Calculations on HfGeO4 (space group I41/amd) with DFT (PBEsol) yield a K0 of 217 GPa. Experimentally, HfGeO4 (I41/a) has a bulk modulus of 242 GPa (high-pressure angle-dispersive powder X-ray diffraction).

With SevenNet-0 (machine-learned potential), we obtain for CdAgCl3 (space group P-31m) an isotropic shear modulus μ (Hill approximation) of 4.13 GPa, a Young's modulus E in the Hill approximation of 11.33 GPa, an elastic tensor component C11 of 40.96 GPa, an elastic tensor component C12 of 24.84 GPa, an elastic tensor component C13 of 6.20 GPa and an elastic tensor component C33 of 12.27 GPa.

Calculations on Co4Ni (space group Immm) (-1.2% biaxial strain in the (100) plane) with MEAM (force field) yield a strain energy per atom of 3.481 meV atom⁻¹ and a ⟨σ∥⟩ (tension positive) of -4.252 GPa.

With revTPSS, we obtain for Ga3AlN2P2 (space group Cmm2) a computed energy gap of 0.00 eV.

Calculations on lanthanum copper oxyselenide (space group P4/nmm) (keeping the LaCuOTe lattice) with WC yield a computed minimum direct band gap of 0.820 eV. In the lab, unstrained LaCuOSe (P4/nmm) shows a band gap of 2.8 eV (powder, diffuse reflectance absorption edge).

Calculations on CsSnFBr2 (space group P2_1/m) (at 1.5 gigapascals) with MACE-MPA-0 (machine-learned potential) (remark: without LO-TO splitting) yield a highest Γ-point phonon frequency of 413 1/cm.

Calculations on SrCr2C2 (space group I4/mmm) with DFT (r2SCAN) yield a total magnetic moment per atom of 0.80 μ_B/atom.

Calculations on PbZn4S3Se2 (space group C2/m) with PET-MAD-S 1.6 (machine-learned potential) yield a K0 of 57 GPa.